DFT results

| compound | space group | system | measured | functional | remark | result |
|---|---|---|---|---|---|---|
| CeY2Pt3 | Cmcm | - | - | r2SCAN meta-GGA | the magnetic order is undecided | max. atomic moment 0.80 Bohr magnetons; magnetization 0.00 T; magnitude of the spin polarisation P at the Fermi energy 0.0 %; magnetic energy difference ΔE = E_other − EFM (lowest-energy other order) -1 meV per magnetic atom |
| alpha-Ga4GeO8 | - | - | - | HSE06 hybrid DFT | - | computed Eg 4.25 eV |
| K2PdP2 | Cmcm | - | - | HSE06 hybrid DFT | - | computed Eg^dir 1.88 eV |
| AlBe2CuSe4 | Pmn21 | - | - | HSE06 hybrid DFT | - | computed Eg^dir 3.43 eV |
| BaIrF6 (barium hexafluoroiridate(IV)) | R-3m | - | - | DFT (PBE) | - | formation energy per atom -2.45 eV/atom |
| Al2Ni9O12 | C2/m | - | - | r2SCAN+U | - | V/N 9.2 Å3/atom |
| V8O7Cl2 | P-3m1 | - | - | r2SCAN+rVV10 | - | magnetic moment 0.00 μB per atom |
| CaMnC2O6 | R-3 | - | - | constrained RPA (on PBEsol's bands without spin) | - | U_cRPA (frontier d bands) 5.0 eV; constrained-RPA Hund's rule coupling in the frontier d manifold 0.52 eV; U/W for the frontier d manifold in the constrained random-phase approximation 3.96; ratio of the intersite electron-transfer energy cost to the hopping-induced orbital broadening 16.82 |
| CoGeF8 | P-43m | - | - | r2SCAN+U | - | density 3.00 g/cm³; E_hull (compound itself excluded from the hull) 38 meV atom⁻¹ |
| Zn2Pt5Ca | I4/mmm | - | - | r2SCAN meta-GGA | - | density 15.28 g/cm³; E_hull (compound itself excluded from the hull) 109 meV atom⁻¹; cohesive energy of the solid 4.80 eV/atom; density of states at the Fermi energy 0.41 per eV per atom |
| Al3Tl2K2F13 | P21/c | - | - | r2SCAN+rVV10 | - | bulk elastic modulus 45 GPa |
| MgTaO3(OH) | Pm | - | - | r2SCAN meta-GGA | - | magnetic moment 0.00 μB per atom |
| Mn2NI | Pna21 | - | - | r2SCAN+rVV10 | - | formation energy per atom -0.52 eV/atom |
| Cs2RbBiF6 | Fm-3m | - | volume = 22.96 Å³/atom (diffraction) | DFT (PBE) | - | V/N 24.9 Å3/atom |
| AlSrGeH | P3m1 | - | - | r2SCAN meta-GGA | - | density 4.02 g/cm³; E_hull (compound itself excluded from the hull) -60 meV atom⁻¹; cohesive energy of the solid 3.51 eV/atom |
| Os2WU2 | Cmcm | no spin | - | r2SCAN meta-GGA | - | bulk elastic modulus 229 GPa |
| CrSeO4F | P4/n | - | - | r2SCAN+U | - | magnetic moment 0.00 μB per atom |
| EuSrSiO4 | P-3m1 | - | - | r2SCAN+rVV10 | - | density 5.43 g/cm³; cohesive energy of the solid 6.15 eV/atom |
| MnKO2 | P-4m2 | - | - | r2SCAN meta-GGA | - | formation energy per atom -1.73 eV/atom |
| Mn2SrLi2N2 | I41/amd | - | - | r2SCAN meta-GGA | - | V/N 14.3 Å3/atom |
| Os4LaNaP4 | P4/mmm | - | - | r2SCAN+rVV10 | - | formation energy per atom -0.63 eV/atom |
| Ba3Sc4O9 | I4/mmm | - | - | the learned potential PET-MAD, at its own relaxed structure and not DFT's | - | volume after relaxation with a machine learning potential 15.34 Å3/atom; MLFF-predicted E_form after MLFF relaxation -3.511 eV/atom; formation energy with respect to competing phases, with relaxations and energies from the same ML interatomic potential 34 meV atom⁻¹ |
| Cu4WSe5 | I-4 | - | - | r2SCAN+rVV10 | - | elastic shear modulus 16 GPa; modulus of elasticity 34 GPa |
| MnThB4 | Pbam | - | - | r2SCAN meta-GGA | - | max. atomic moment 2.67 Bohr magnetons; magnetization 0.00 T; magnitude of the spin polarisation P at the Fermi energy 0.0 %; magnetic energy difference ΔE = E_other − EFM (lowest-energy other order) -26.3 meV per magnetic atom |